First-principles data

We ran HSE06+D3 on Ga4Te2SeS in No. 160 and found that its calculated VBM–CBM gap is 1.39 eV.
We ran rSCAN on AuAg2 in No. 139 and found that its mean density of states in a window of roughly ±0.2 eV centred on EF is 0.271 states/eV per atom and its mean Fermi velocity ⟨vF⟩ is 12.17 10⁵ m/s.
Measurements on unstrained Li2O (Fm-3m) find an electronic permittivity of 2.68 (infrared reflectivity). Measurements on unstrained Li2O (cubic, Fm-3m) find a refractive index of 1.644 (at 589 nm, 298 K). When anticotunnite lithium oxide (+2.4% biaxial strain in the (001) plane, other dimensions held) is calculated with GGA-PBEsol, the lowest zone-center optical phonon frequency (negative if imaginary) is 151.0 cm^-1, the average ε∞ is 3.113 and the directionally averaged long-wavelength refractive index is 1.764.
We ran r²SCAN+rVV10 on La2PdTe in R-3m and found that its mean density of states in a window of roughly ±0.2 eV centred on EF is 0.591 states/eV per atom and its mean Fermi velocity ⟨vF⟩ is 2.768 10⁵ m/s.
We ran DFT-LDA on Sn2In in No. 58 and found that its mean density of states in a window of roughly ±0.2 eV centred on EF is 0.595 states/eV per atom.
When AlGa2Tl2As5 in No. 160 is calculated with r²SCAN, the atomic volume is 25.8 Å³ per atom.
When NiRhMo2 in No. 123 is calculated with PET-OMat-S (machine-learned potential) (remark: without LO-TO splitting), the ω_max(Γ) is 213 cm^-1.
When PdCuP in No. 129 is calculated with r²SCAN, the enthalpy of formation is -0.18 eV atom⁻¹.
We ran SevenNet-0 (machine-learned potential) on ZnMgSe2 in No. 31 and found that its atomic volume is 26.4 Å³ per atom.
When κ-Co3AlC in Pm-3m is calculated with DFT-LDA, the mean density of states in a window of roughly ±0.2 eV centred on EF is 0.496 states/eV per atom.
When HgCu2SiSe4 in No. 121 (-4.5% biaxial strain in the (001) plane) is calculated with PBEsol+D3(BJ), the atomic volume is 20.9 Å³ per atom.
When kesterite copper zinc germanium sulfide is calculated with PET-MAD-S 1.6 (machine-learned potential), the enthalpy of formation is -0.59 eV atom⁻¹.
When CdBeSe2 in No. 26 is calculated with DFT-LDA (remark: doubtful: it includes the strain energy of another functional's geometry), the enthalpy of formation is -0.62 eV atom⁻¹.
We ran r²SCAN on InB4N3P2 in No. 8 and found that its mean density of states in a window of roughly ±0.2 eV centred on EF is 0.156 states/eV per atom.
When In2Ag2TeS3 in No. 5 is calculated with r²SCAN, the ⟨d⟩ from the In site to its 4 NNs is 2.566 angstrom.
When CdSrCs2Cl6 in No. 225 (+1.6% biaxial strain in the (110) plane) is calculated with HSE, the calculated minimum direct energy gap is 5.451 eV, the strain energy Es is 2.417 meV/atom and the mean in-plane normal stress in the tension-positive convention is 0.631 GPa.
When Mg3CaTe4 in No. 221 is calculated with GGA-PBEsol (remark: doubtful: the gap is so narrow that the bands may be inverted), the effective mass of electrons is 0.21 m0.
We ran BLYP on PoAlGaTe4 in No. 82 and found that its average ε∞ is 11.44 and its directionally averaged long-wavelength refractive index is 3.383.
We ran MACE-MPA-0 (machine-learned potential) on Sc2ZrS4 in Cmmm and found that its G_Hill is 49.62 GPa, its polycrystalline Young's modulus (Hill) is 122.0 GPa, its polycrystalline Poisson's ratio ν (Hill average) is 0.230, its isotropic aggregate VP is 6.178 km/s, its transverse elastic wave velocity in the polycrystal is 3.658 km/s and its elastic Debye temperature θD is 446.0 K.
We ran SevenNet-l3i5 (machine-learned potential) on Zr6PtSb2 in P-62m and found that its lowest zone-center optical phonon frequency (negative if imaginary) is 63.71 cm^-1.
When SnAu2Ba2 in No. 71 (+3% biaxial strain in the (100) plane) is calculated with MACE-MPA-0 (machine-learned potential), the lowest zone-center optical phonon frequency (negative if imaginary) is 45.46 cm^-1.
We ran DFT-LDA on stannite-type silver zinc tin sulfide (-1% biaxial strain in the (110) plane) (remark: doubtful: the gap is so narrow that the bands may be crossed or inverted) and found that its calculated minimum direct energy gap is 0.045 eV.
When ZnMgGeSeS3 in No. 1 is calculated with GGA-PBEsol, the enthalpy of formation is -0.74 eV atom⁻¹.
When HgZrSe2 in No. 166 is calculated with r²SCAN, the enthalpy of formation is -1.16 eV atom⁻¹.